DFT results

formula; space group; system; functional; remark; result; experiment
Ca₂ZrTaO₆; Fm3̄m, no. 225; -; DFT-HSE06; -; E_f -3.02 eV per atom; -
BeAg₂SnSe₄; I4̄, no. 82; -; DFT-r2SCAN; -; calculated min. direct gap 0.850 eV; -
CoNi₃; P6̄m2, no. 187; ε_biax = +0.5% in the (0001) plane; MEAM (force field); -; "total energy per atom referenced to zero strain 0.673 meV per atom; avg. in-plane stress (+ = tension) 1.942 GPa"; -
Ce2Li2O2TeS; Imma; -; HSEsol; -; calculated energy band gap 2.16 eV; -
GdBiSO2; Cm; -; DFT-HSE06; -; net spin moment 1.40 μB per atom; -
Hf2VIn; P4/mmm; -; TASK; -; "R(589 nm) 46.24 %; refractive index at a wavelength of 589 nm 4.034; extinction coefficient at 589 nm 2.162; refractive index at a wavelength of 193 nm 1.096; extinction coefficient at 193 nm 2.241"; -
Ba₄SnGe₃O₁₂; P1, no. 1; +2% (001) biaxial strain, out-of-plane dimension fixed; DFT-r2SCAN; doubtful: two programs disagree under PBEsol; total energy per atom referenced to zero strain 4.734 meV per atom; -
nitrogen (N); P6₃/mmc, no. 194; ε_biax = +1% in the (0001) plane; DD-r²SCANH; -; calculated energy band gap 14.56 eV; N2 (Pa-3): optical gap = 8.5 eV (film, 6 K, VUV absorption)